DFT results

At the HSE level, zircon (ZrSiO<sub>4</sub>) (under biaxial strain of +1% in the (110) plane) shows a calculated smallest direct gap of 6.737 eV.
According to HISS, Cd2HgZnS4 (P3m1) has a calculated smallest direct gap of 2.099 eV and a hole mass (harmonic mean over directions) of 0.418 m_e.
According to HISS, Ge5SSe3Te (I4mm) has a calculated smallest direct gap of 0.749 eV and a hole mass (harmonic mean over directions) of 0.125 m_e.
According to HSE, strontium monoaluminate (SrAl<sub>2</sub>O<sub>4</sub>) (Pnma) has a calculated smallest direct gap of 6.249 eV. When SrAl2O4 (P21) is measured, the optical gap is 6.5 eV (onset of fundamental absorption in VUV spectra).
According to r2SCAN+rVV10, CoIr3Sb4Se4 (R3) (on the lattice of CoIr3Sb4Te4) has a calculated smallest direct gap of 1.280 eV.
At the HSE level, Mg<sub>2</sub>Ta<sub>2</sub>O<sub>7</sub> (C2/m) shows a calculated smallest direct gap of 5.668 eV.
At the DD-r2SCANH level, CsI<sub>2</sub> (C2/m) (under biaxial strain of -2% in the (100) plane) shows a calculated smallest direct gap of 3.168 eV.
According to evGW@r2SCAN, Ga2AlBSb4 (P-42m) has a calculated smallest direct gap of 0.899 eV.